First-principles data

formula, symmetry, system, functional, remark, result, experimental value
Na3Li2Cu3Ti4O12, C2/m, -, r2SCANh, -, formation enthalpy -2.48 eV/atom, -
HgTe6, C2, -, "AMSET without the carriers' screening of phonons (r2SCAN's bands fitted to HSE06's, with spin-orbit coupling)", -, "polar optical phonon (POP) fraction of intrinsic electron scattering at 300 K 87 %; AMSET peak σS² along the most favourable axis divided by σS² along the least favourable axis at equal n-type doping and 300 K 3.1; n-type PF_max at 300 K (AMSET, best axis) 29.7 μW/(cm K²); electrical conductivity σ calculated with AMSET for 10¹⁹ cm⁻³ electron doping at 300 K 75 S/cm; electron mobility at n = 10¹⁹ cm⁻³ and 300 K (AMSET) 47 cm²/(V s)", -
(101) GePoO4 surface, I41/a, -, r²SCAN, -, surface energy γ 0.81 J/m2, -
Ba9Mn7O21, R-3c, -, r²SCAN, -, total magnetic moment per atom 0.00 μ_B/atom, -
Zn7O6S, C2, -, an optimally tuned hybrid (PBE-based), -, SR exact-exchange weight from optimal tuning 25.9 %; Wannier spread Ω of the orbital used for tuning 1.00 Å², -
Ga4SnSb2Se, I-42m, -, HSE, -, theoretical band gap 0.67 eV, -
Cu2Se, P4212, -, r2SCAN+rVV10, -, ρ 6.38 g/cm3; formation energy with respect to competing phases 59 meV/atom; cohesive energy (E_coh) 3.75 eV/atom; total density of states (TDOS) at EF 0.02 per eV per atom, "Cu2Se (berzelianite, Fm-3m): density = 6.835 g/cm³ (X-ray); Cu2Se (phase not stated): cohesive energy = 3.34 eV per atom (heats of formation)"
(210) Ba2TiNbO6 surface, Fm-3m, -, r²SCAN, -, WF 1.80 eV, -
Rb4RuF6, R-3c, -, r²SCAN, -, mean atomic volume 18.9 Å³/atom, -
TaW3B4, Imm2, -, r²SCAN, -, total magnetic moment per atom 0.00 μ_B/atom, -
La3RuN5, P4/ncc, gap: HSE06, "r2SCAN+rVV10, with independent particles", -, absorber thickness for OD = 3 at λ = 193 nm 63 nm; film refractive index at 193 nm 2.10; extinction coefficient κ of the film at a wavelength of 193 nm 1.67, -
Ga2Se3, Cmc21, -, HSE, -, theoretical band gap 1.14 eV, "Ga2Se3 (β, Cc): band gap = 1.98 eV (300 K, electrical)"
Cs3AuSi4, Pmmn, -, r²SCAN, -, modulus of rigidity (G) 11 GPa; elastic modulus 27 GPa, -
WNiB, Pnma, gap: HSE06, "r2SCAN, with independent particles", -, absorber thickness for OD = 3 at λ = 193 nm 41 nm; film refractive index at 193 nm 2.09; extinction coefficient κ of the film at a wavelength of 193 nm 2.53, -
(10-11) Sc2SbTe surface, P63/mmc, -, r2SCAN+rVV10, -, surface energy γ 0.99 J/m2, -
ScS, P-6m2, -, r²SCAN, -, bulk modulus B 105 GPa, -
ZnSi2O5, Cccm, spin-paired calculation, r2SCAN+U, -, formation enthalpy -2.75 eV/atom, -
TmBN2, R-3m, temperature: 300, Boltzmann equation in r2SCAN, -, "Tr(κL)/3 at 300 K from DFT (r2SCAN) and the Boltzmann transport equation 33.26 W/mK; κ_lat along the lowest-conductivity axis (T = 300 K, r²SCAN) 28.5 W/mK; κph anisotropy ratio (max/min, 300 K, r2SCAN-BTE) 1.50; average phonon linewidth-to-frequency ratio at 300 K from the Boltzmann transport equation with r2SCAN 1.13 %; Wigner coherence term as a fraction of the total lattice thermal conductivity at 300 K (r2SCAN, Boltzmann transport) 0.40 %", -
Hf2Pt2InSb, I-42d, -, r²SCAN, -, formation enthalpy -1.05 eV/atom, -
AgCuHgZnI6, C2, -, r2SCAN+rVV10, -, formation enthalpy -0.37 eV/atom, -
MgBeSi2As4, I-42m, -, r²SCAN, -, modulus of rigidity (G) 44 GPa; elastic modulus 111 GPa, -
BeSi3H6, P-1, -, "r2SCAN with independent particles and HSE06's gap, at long wavelengths", -, static birefringence Δn (IPA) 0.424; zero-frequency IPA refractive index n(0) 1.94, -
Ca4Sn4Te7Se, I4mm, -, r2SCAN+rVV10, -, modulus of rigidity (G) 28 GPa; elastic modulus 69 GPa, -
GdAlWO6, Pna21, -, r²SCAN, the magnetic order is undecided, total magnetic moment per atom 0.00 μ_B/atom, -
Mg3ZnS4, P3m1, -, HSE, -, total magnetic moment per atom 0.00 μ_B/atom, -
Mg5Al16O3, I4/mmm, -, GGA-PBEsol, -, mean atomic volume 15.2 Å³/atom, -
Au2SnSb, P4/mmm, -, r²SCAN, -, electrical resistivity of a square nanowire 8 nm wide at 300 K (r2SCAN) 17.2 uOhm cm, -
(01-18) Sr3(AsO4)2 surface, R-3m, -, r²SCAN, -, surface energy γ 0.78 J/m2, -
Ti4NbN4, P3m1, -, r²SCAN, -, ρ 5.91 g/cm3; formation energy with respect to competing phases 44 meV/atom; cohesive energy (E_coh) 6.62 eV/atom; total density of states (TDOS) at EF 0.43 per eV per atom, -
Cd2Hf2(CN2)3N2, R-3m, -, "r2SCAN, averaged at 300 K, over all directions", -, mean hole effective mass mh* 4.04 mₑ, -
(0001) PtS2 surface, R-3m, -, r2SCAN+rVV10, -, surface energy γ 0.17 J/m2, -
2H-TaTe2, -, -, "r2SCAN+rVV10, from the Fermi surface", -, direction-averaged plasma frequency 0.32 eV, "TaTe2 (C2/m): plasma energy = 2.83 eV (in the basal plane, 300 K, ab-plane reflectance)"